{"compound": "orthorhombic AgK2S4V", "space_group": "Fddd", "system": "after r2SCAN+rVV10 structural relaxation", "method": "hybrid DFT (HSE06)", "calculated bandgap [eV]": 2.32}
{"compound": "marcasite FeTe2", "method": "RPBE", "m_spin(Fe) [μ_B]": 0.00}
{"compound": "Al2MgO4 spinel", "space_group": "Fd-3m", "method": "revPBE", "remark": "the highest of several", "zone-centre longitudinal optic mode frequency [1/cm]": 803}
{"compound": "hexagonal La2O2S", "measured": "formation enthalpy -1724 kJ/mol (powder, average of compiled experimental values)", "method": "vdW-DF2", "enthalpy of formation [eV per atom]": -3.48}
{"compound": "Nb5Ge3", "space_group": "I4/mcm", "measured": "a = 10.14, c = 5.15 Å (W5Si3 type, phase composition given as NbGe0.54)", "method": "vdW-DF2", "cell length a [angstrom]": 10.419, "lattice parameter c [angstrom]": 5.300}
{"compound": "cubic Eu", "space_group": "Im-3m", "method": "AM05", "remark": "in its own antiferromagnetic order", "total magnetic moment per atom [μB/atom]": 0.00}
{"compound": "monoclinic Re4Si7", "space_group": "Cm", "method": "rev-vdW-DF2", "enthalpy of formation [eV per atom]": -0.38}
{"compound": "orthorhombic LaRh", "space_group": "Cmcm", "measured": "formation enthalpy -113 kJ/mol (298 K, high temperature calorimetry)", "method": "DFT-PBEsol", "enthalpy of formation [eV per atom]": -0.67}
{"compound": "orthorhombic GdMnO3", "space_group": "Pnma", "measured": "volume 11.59 Å³/atom (diffraction)", "method": "PBE+D3", "V/N [Å^3/atom]": 11.4}
{"compound": "HgTe", "space_group": "F-43m", "measured": "volume 33.85 Å³/atom (diffraction)", "method": "rev-vdW-DF2", "V/N [Å^3/atom]": 35.8}
{"compound": "monoclinic B3Cd4LuO10", "space_group": "Cm", "method": "r²SCAN+D3", "enthalpy of formation [eV per atom]": -2.26}
{"compound": "matlockite-type BrFPb", "method": "r²SCANh", "enthalpy of formation [eV per atom]": -1.87}